Simulation summary

- ilmenite-type ZnSiO3 in R-3, +3.6% uniaxial strain along [0001]: r2SCAN average volume per atom 9.2 Å^3/atom; vs measured: unstrained ZnSiO3 (C2/c): volume = 11.05 Å³/atom (diffraction)
- intermetallic Ta3Cu5 in P4/mmm: PBEsol average volume per atom 13.8 Å^3/atom
- intermetallic Ag4CuNiSn2 in Pm, -0.5% uniaxial strain along [100]: r2SCAN average volume per atom 17.1 Å^3/atom
- C12H12Se4 in C2/m, at 4.5 GPa: HSE06+D3 average volume per atom 9.8 Å^3/atom
- PbZn2O3 (lead zinc oxide) in Immm, at 5 GPa: AM05 average volume per atom 12.1 Å^3/atom
- intermetallic Hf3Sn in Pm-3m: HSE06 average volume per atom 21.4 Å^3/atom
- intermetallic CrAl in Fd-3m, +1.5% biaxial strain in the (110) plane: LDA average volume per atom 12.3 Å^3/atom
- In2Sb2Al3As7 in R3m: PET-OMat-S (machine-learned potential) average volume per atom 28.4 Å^3/atom
- Ti6C5S in C2/m, at 9 GPa: r2SCAN average volume per atom 10.6 Å^3/atom
- Sn4HgSe5 in I4/m: r2SCAN average volume per atom 26.6 Å^3/atom
- V2CSb in P63/mmc: PBEsol average volume per atom 13.2 Å^3/atom
- Mn3Ge (manganese germanide) in Pm-3m, +3% uniaxial strain along [001]: PET-OMat-S (machine-learned potential) average volume per atom 12.3 Å^3/atom
- LiScPb2O6 in R3: PBEsol average volume per atom 12.5 Å^3/atom
- C4H8I4Sn in P-421c: LDA average volume per atom 16.8 Å^3/atom; vs measured: volume = 19.25 Å³/atom (298 K, diffraction)
- intermetallic Nb6MoPd in I4/mmm, -0.5% biaxial strain in the (110) plane: PBEsol average volume per atom 16.8 Å^3/atom
- intermetallic LaGa2 in P6/mmm: HSE06 average volume per atom 24.0 Å^3/atom; vs measured: volume = 23.71 Å³/atom (diffraction)
- C15 TaCo2: r2SCAN+rVV10 average volume per atom 12.7 Å^3/atom; vs measured: volume = 12.59 Å³/atom (diffraction)
- CsNiS2 (cesium nickel sulfide) in Immm: r2SCAN average volume per atom 27.7 Å^3/atom
- Sc3AsS3 in P21/m: PBEsol average volume per atom 19.8 Å^3/atom
- intermetallic PtAg3 in I4/mmm: r2SCAN+SOC average volume per atom 16.6 Å^3/atom
- Cs3RbOCl2 in Immm: AM05 average volume per atom 37.1 Å^3/atom
- C3H6WN2O6 in P21/m: r2SCAN+rVV10 average volume per atom 10.3 Å^3/atom
- KVS2O8 in C2/m: SevenNet-l3i5 (machine-learned potential) average volume per atom 14.7 Å^3/atom
- In2B6N5P3 in P3m1: MACE-MPA-0 (machine-learned potential) average volume per atom 10.3 Å^3/atom